LDA predicts that C12H12Br2Cl2CuN2 in P-1, #2 (+1.5% biaxial strain in the (001) plane) has a net magnetic moment μ of 0.0 Bohr magnetons per atom.

PBEsol predicts that Hf4Ru3Co in Pmmm, #47 has a heat of formation of -0.7 eV per atom.

MACE-MPA-0 (machine-learned potential) predicts that CaSiS3 in Pm-3m, #221 has a polycrystalline longitudinal sound velocity of 6.341 km s⁻¹, a transverse elastic wave velocity in the polycrystal of 3.395 km s⁻¹ and a Debye temperature (elastic) of 418.4 K.

r²SCAN predicts that Zr4GaSiC2 in P-6m2, #187 (+2.4% biaxial strain in the (10-10) plane) has a DOS within ~0.2 eV of EF of 0.355 states/eV per atom, a strain energy of 16.98 meV/atom and a ⟨σ∥⟩ (tension positive) of 6.613 GPa.

RS-DDH gives ZrSn2PtS8 in P3m1, #156 a calculated energy gap of 1.3 eV.

PBEsol gives La4ZrN5 in I4/m, #87 a heat of formation of -1.5 eV per atom.

LDA gives Pd2B in Pnnm, #58 a DOS within ~0.2 eV of EF of 0.279 states/eV per atom.

MS-B86bl gives SnTe (tin telluride) in P63/mmc, #194 a cell volume per atom of 32 Å3/atom. Measurements on SnTe (Fm-3m) find a volume of 31.45 Å³/atom (diffraction).

BEEF-vdW predicts that LaCoPb6 in P4/mmm, #123 has a cell volume per atom of 31 Å3/atom.

SG4 gives RuZrWN2 in R3m, #160 a DOS within ~0.2 eV of EF of 0.452 states/eV per atom.

PBEsol gives KHgN3O6 in R3, #146 a cell volume per atom of 15 Å3/atom.

B3PW91 gives Sn3As4 in P-43m, #215 a calculated lowest direct bandgap of 1.592 eV.